## Ag2CaS2 (P-3m1)
PET-MAD-S 1.6 (machine-learned potential) results
G_VRH: 21.69 GPa
VRH Young's modulus: 58.20 GPa
elastic stiffness coefficient c11: 93.55 GPa
elastic stiffness coefficient c12: 50.62 GPa
elastic stiffness coefficient c13: 45.31 GPa
elastic stiffness coefficient c33: 84.33 GPa

## A15 PtTi3
SevenNet-l3i5 (machine-learned potential) results
G_VRH: 40.88 GPa
VRH Young's modulus: 113.0 GPa
elastic stiffness coefficient c11: 235.3 GPa
elastic stiffness coefficient c12: 121.4 GPa
elastic stiffness coefficient c44: 32.68 GPa
ν_H: 0.382

## CS2 (P42/mnm)
rVV10 results
G_VRH: 1.79 GPa
VRH Young's modulus: 4.98 GPa
elastic stiffness coefficient c11: 7.88 GPa
elastic stiffness coefficient c12: 7.40 GPa
elastic stiffness coefficient c13: 6.76 GPa

## Bi2S3 (P21/m)
MACE-MPA-0 (machine-learned potential) results
G_VRH: 11.31 GPa
VRH Young's modulus: 29.00 GPa
ν_H: 0.282
longitudinal sound speed in the polycrystalline material: 2.566 km/s
polycrystalline transverse sound velocity: 1.414 km/s
Debye temperature Θ_D from the average sound velocity: 150.7 K
measured: Bi2S3 (Pnma): Young's modulus = 41.5 GPa, longitudinal speed of sound = 2.864 km/s, transverse speed of sound = 1.6 km/s